{"compound": "SrCaSc₄O₈", "space_group": "F4̄3m", "method": "HSE06+BSE", "binding energy of the lowest direct exciton [eV]": 0.746, "energy of the lowest bright exciton [eV]": 5.074, "refractive index at 589 nm with excitons": 2.042}
{"compound": "V₅Mg", "space_group": "Cmmm", "method": "r2SCAN", "density of states within about 0.2 eV of the Fermi level [states/eV per atom]": 0.927}
{"compound": "TiRuCoGa", "space_group": "F4̄3m", "method": "PBEsol", "density of states within about 0.2 eV of the Fermi level [states/eV per atom]": 0.139}
{"compound": "Hf₂V₃Mn", "space_group": "R3̄m", "method": "MACE-MPA-0 (machine-learned potential)", "remark": "without LO-TO splitting", "highest zone-center phonon frequency [cm-1]": 226}
{"compound": "D03 trimanganese silicide", "system": "under uniaxial strain of -3.6% in the [001] direction", "method": "PBEsol", "remark": "doubtful; without LO-TO splitting", "highest zone-center phonon frequency [cm-1]": 376}
{"compound": "LaSb₂O₄I", "space_group": "P4/mmm", "method": "MACE-MPA-0 (machine-learned potential)", "lowest optical phonon at the zone centre (negative if imaginary) [cm⁻¹]": 10.06}
{"compound": "In2PN", "space_group": "P-4m2", "method": "WC", "remark": "doubtful: it includes the strain energy of another functional's geometry", "energy of mixing from InP and InN in the F-43m structure [meV/atom]": 143.8}
{"compound": "silicon monotelluride", "space_group": "Cmc2₁", "system": "(010) biaxial strain, ε = -1%", "method": "PET-OMAD-S+D3(BJ) (machine-learned potential)", "remark": "doubtful: it relaxed to a cell whose proportions differ from the given one's by over 8%", "volume [Å³/atom]": 25}
{"compound": "Nb₂TaMo", "space_group": "C2/m", "method": "r2SCAN", "phonon-limited resistivity at 300 K [μΩ cm]": 13}
{"compound": "BaRhZn₂", "space_group": "R3m", "method": "PBEsol", "resistivity times mean free path, ρλ (mean over directions) [10⁻¹⁶ Ω m²]": 21.57, "resistivity times mean free path, ρλ (in the basal plane) [10⁻¹⁶ Ω m²]": 17.72, "resistivity times mean free path, ρλ (along c) [10⁻¹⁶ Ω m²]": 38.12, "Poisson's ratio (Hill average)": 0.345, "longitudinal speed of sound in a polycrystal [km/s]": 3.503, "transverse speed of sound in a polycrystal [km/s]": 1.702}
{"compound": "TaRu₅", "space_group": "P4/mmm", "system": "constrained to the TaCu₅ lattice", "method": "WC", "density of states within about 0.2 eV of the Fermi level [states/eV per atom]": 1.017}
{"compound": "Ca₄H₆BrCl", "space_group": "C2/m", "system": "(010) biaxial strain, ε = +1.5%", "method": "r²SCAN+D3(BJ)", "calculated smallest direct gap [eV]": 2.354}
{"compound": "Bi₂Sb₂SeSTe₄", "space_group": "P2/m", "method": "r²SCAN+D3(BJ)", "remark": "without LO-TO splitting", "highest zone-center phonon frequency [cm-1]": 187}
{"compound": "KReCl₆", "space_group": "R3̄", "method": "PET-OMat-S (machine-learned potential)", "remark": "doubtful: it relaxed to a cell whose proportions differ from the given one's by over 8%", "bulk modulus [GPa]": 6}
{"compound": "Tl₂SrPbBr₆", "space_group": "R3", "method": "PBEsol", "lowest optical phonon at the zone centre (negative if imaginary) [cm⁻¹]": 28.82, "mean electronic relative permittivity": 4.054, "long-wavelength refractive index (mean over directions)": 2.014, "birefringence (extraordinary less ordinary index)": -0.040}
{"compound": "Ca₂In₄S₅O₃", "space_group": "Cm", "method": "SevenNet-0+D3(BJ) (machine-learned potential)", "remark": "doubtful: the cell and its end members may not have kept one structure", "energy of mixing from CaIn2O4 and CaIn2S4 in the Fd-3m structure [meV/atom]": 54.77}
{"compound": "CsKPH", "space_group": "P3m1", "method": "PBEsol", "elastic constant C44 [GPa]": 3.66}
{"compound": "Mo₂Ru₃Ir₂Rh", "space_group": "Amm2", "method": "HSE03+SOC", "calculated band gap [eV]": 0.0}
{"compound": "In4Bi", "space_group": "P-3m1", "system": "-1.6% uniaxial strain along [1-100]", "method": "HSE06", "volume [Å³/atom]": 28}
{"compound": "MgZnAl", "space_group": "P-62m", "method": "PBEsol", "formation energy [eV/atom]": -0.1}
{"compound": "NaLiSnF₆", "space_group": "P312", "method": "PBEsol", "bulk modulus [GPa]": 49}
{"compound": "hcp zinc metal", "space_group": "P6₃/mmc", "system": "initial structure: hcp", "method": "MACE-MPA-0 (machine-learned potential)", "volume [Å³/atom]": 15, "measured": "volume 15.21 Å³/atom (diffraction)"}
{"compound": "zinc-blende BeSe", "space_group": "F-43m", "system": "+2.4% biaxial strain in the (111) plane", "method": "r2SCAN", "lowest optical phonon at the zone centre (negative if imaginary) [cm⁻¹]": 456.6}
{"compound": "Pd₃Zn", "space_group": "Pm3̄m", "system": "(001) biaxial strain, ε = -0.75%", "method": "r²SCAN+rVV10", "density of states within about 0.2 eV of the Fermi level [states/eV per atom]": 0.989, "mean Fermi velocity [10⁵ m/s]": 3.700}
{"compound": "AlBN₂", "space_group": "Pmn2₁", "method": "PBEsol", "volume [Å³/atom]": 8}
{"compound": "Y₄Co₂Pt₂BC", "space_group": "I4/mmm", "method": "HSE06", "density of states within about 0.4 eV of the Fermi level [states/eV per atom]": 0.395, "highest zone-centre vibration of the computed cell [cm⁻¹]": 823.0}
{"compound": "ScRh₂Si₂", "space_group": "I4/mmm", "system": "constrained to the ScCu₂Si₂ lattice", "method": "vdW-DF2", "density of states within about 0.2 eV of the Fermi level [states/eV per atom]": 0.466}
{"compound": "GaB2As3", "space_group": "Imm2", "system": "on the lattice of GaB2P3", "method": "LDA", "remark": "doubtful: the gap is so narrow that the bands may be crossed or inverted", "calculated band gap [eV]": 0.1}
{"compound": "CuGeF₆", "space_group": "P1̄", "system": "under biaxial strain of -1.5% in the (001) plane, other dimensions fixed", "method": "SevenNet-0 (machine-learned potential)", "remark": "without LO-TO splitting", "highest zone-center phonon frequency [cm-1]": 588}
{"compound": "HfZrCo2Cd", "space_group": "C2", "method": "HSE06", "density of states within about 0.4 eV of the Fermi level [states/eV per atom]": 0.571}
{"compound": "red copper oxide", "space_group": "Fd3̄m", "method": "HSE06", "calculated smallest direct gap [eV]": 2.649, "measured": "Cu2O (Pn-3m): band gap 2.1 eV (direct)"}
{"compound": "Pt5Au", "space_group": "P4/mmm", "system": "at 15 GPa", "method": "EAM (force field)", "volume [Å³/atom]": 15}